| formula | space group | system | lab value | theory | remark | result |
|---|---|---|---|---|---|---|
| MnCo2Al | Fm-3m, no. 225 | +2.4% equibiaxial strain in (111) | unstrained MnCo2Al (Fm-3m): saturation moment per atom 1.002 μB (polycrystal, 4.2 K, magnetisation at 70 kOe) | OFR2 | - | magnetic moment 1.0 Bohr magnetons per atom |
| KBiF4 | I41/amd, no. 141 | - | - | hybrid DFT (HSE06) | - | Debye characteristic temperature from elastic data 284.7 K |
| Zr3Rh2AuAl3 | P-62m, no. 189 | - | - | DFT (PBEsol) | - | bulk modulus 155 GPa |
| PtCuIn4 | I422, no. 97 | - | - | PET-OMat-S (machine-learned potential) | - | heat of formation -0.2 eV/atom |
| ferroelectric orthorhombic hafnium dioxide | - | -2% equibiaxial strain in (001) | unstrained HfO2 (monoclinic, P21/c): thermal conductivity 1.14 W/(m K) | DFT (PBEsol) | - | min. optical phonon freq. at Γ (imag. as negative) 125.4 cm-1; Tr(κ_L)/3 at 300 K 13.98 W/m·K; orientation-averaged phonon thermal conductivity at 300 K for isotopically pure material 14.03 W/m·K |
| Ga2GeTe4 | C2/m, no. 12 | - | - | DFT (PBEsol) | without LO-TO splitting | highest phonon wavenumber at q = 0 (without LO–TO splitting) 211 cm-1 |
| Ru3RhSn8 | P422, no. 89 | - | - | DFT (r2SCAN) | - | electronic density of states near the Fermi level (within about 0.4 eV) 0.527 states/eV per atom; highest Γ-point phonon frequency of the simulation cell 230.7 cm-1; mixing enthalpy with respect to I4/mcm RuSn2 and I4/mcm RhSn2 -3.408 meV atom⁻¹ |
| Rb2CaThSe4 | P2/m, no. 10 | - | - | DFT (PBEsol) | doubtful | orientationally averaged effective hole mass (harmonic average) 1.086 m₀ |